Calculations on O₆RaSrTi₂ [Cmc2₁, No. 36] with r²SCAN yield a V/N of 13.6 Å³/atom.

Calculations on AgI₆LiPd [C2/c, No. 15] with r2SCAN+rVV10 yield a V/N of 31.8 Å³/atom.

With r2SCAN+U+rVV10, we obtain for BaGeO₃ [P6₃mc, No. 186] (treated as non-magnetic) a V/N of 13.9 Å³/atom.

With HSEsol, we obtain for ClF₄Pb₂Rb [Amm2, No. 38] a V/N of 21.4 Å³/atom.

With r²SCAN, we obtain for L12 NbRh₃ a V/N of 14.5 Å³/atom. Experiment gives it a volume of 14.34 Å³/atom (diffraction).

Calculations on FeGeLi₂O₄ [Cm, No. 8] with r2SCAN+U yield a V/N of 9.1 Å³/atom.

With GGA-PBEsol, we obtain for AlBBaO₄ [R3, No. 146] a V/N of 13.3 Å³/atom.

With r2SCAN+rVV10, we obtain for PrSbTeTh [F-43m, No. 216] (treated as non-magnetic) a V/N of 28.8 Å³/atom.

Calculations on CoIr₂Os [P-3m1, No. 164] with GGA-PBEsol yield a V/N of 13.3 Å³/atom.

Calculations on B₃Ru₂ [P6₃/mmc, No. 194] with GGA-PBE yield a V/N of 9.4 Å³/atom. In the lab, it shows a volume of 9.36 Å³/atom (diffraction).

Calculations on ClFSn [Pnma, No. 62] with HSE06+D3 yield a V/N of 22.0 Å³/atom. Experiment gives it a volume of 22.59 Å³/atom (diffraction).

With GGA-PBE, we obtain for α-cristobalite GeO₂ [P4₁2₁2, No. 92] a V/N of 15.8 Å³/atom. In experiments on GeO2 (P42/mnm), the volume is 9.23 Å³/atom (diffraction).

Calculations on O₈S₂Th [I-4m2, No. 119] with r2SCAN+rVV10 yield a V/N of 13.4 Å³/atom.

With r2SCAN+U, we obtain for Cr₂O₆V [Fdd2, No. 43] a V/N of 9.7 Å³/atom.

Calculations on Al₂Pt₄Y [P4₂/mnm, No. 136] with GGA-PBE yield a V/N of 17.3 Å³/atom.

Calculations on S₄Tl₂Zn [Fd-3m, No. 227] with HSE06+D3 yield a V/N of 21.9 Å³/atom.